[MACE-MPA-0 (machine-learned potential)] Ge2RuZr2 (space group No. 127), uniaxially strained by -0.5% along [110] (remark: doubtful: it relaxed to a cell whose proportions differ from the given one's by over 8%): volume = 17.5 A^3/atom
[MVS] CrIr3 (space group P63/mmc), +1.5% uniaxial strain along [0001]: density of states within about 0.2 eV of the Fermi energy = 0.789 states/eV per atom, DOS spin polarization near E_F = 27.16 %, largest local magnetic moment (spin contribution) = 2.353 Bohr magnetons
[r2SCAN] CoSi2V2 (space group No. 127): reflectance R at λ = 589 nm = 54.11 %, refractive index at 589 nm = 4.292, refractive index at 193 nm = 2.246, imaginary part of the refractive index at 193 nm = 1.794
[BKS (force field)] O2Si (space group No. 141), uniaxially strained by -0.5% along [100]: volume = 20.5 A^3/atom; vs observed: unstrained O2Si (P3221): volume 12.55 Å³/atom (diffraction)